DFT results

- ZnNa2Ge2S6 [Cc, No. 9]: r2SCAN+D3 mean atomic volume 22.6 A^3/atom [experiment: volume = 22.68 Å³/atom (293 K, diffraction)]
- Rb3Nb2AsSe11 [Cc]: BLYP (remark: it relaxed far from the starting structure) ΔHf -0.77 eV atom⁻¹
- PbTlI3 [Cmcm, No. 63]: rev-vdW-DF2 lattice parameter a 4.629 Å, length of lattice vector b 14.963 Å, lattice parameter c 11.870 Å [experiment: a = 4.625, b = 14.885, c = 11.857 Å (diffraction, on the paper's own axes)]
- Os2KO6 [Fd-3m, No. 227]: vdW-DF3-opt2 mean atomic volume 14.4 A^3/atom [experiment: volume = 14.25 Å³/atom (diffraction)]
- antifluorite Li2Te [Fm-3m, No. 225]: r2SCAN+rVV10 cohesive energy per atom 3.09 eV atom⁻¹ [experiment: cohesive energy = 2.97 eV per atom (heats of formation)]
- InBr [Cmcm, No. 63]: GGA-PBE ΔHf -0.69 eV atom⁻¹ [experiment: formation enthalpy = -175.3 kJ/mol, or -0.9084 eV/atom (298 K)]
- magnesite (MgCO3): RPBE K0 92 GPa [experiment: bulk modulus = 114.7 GPa (Brillouin scattering)]
- LaNiO2 [P4/mmm]: r2SCAN0 K0 163 GPa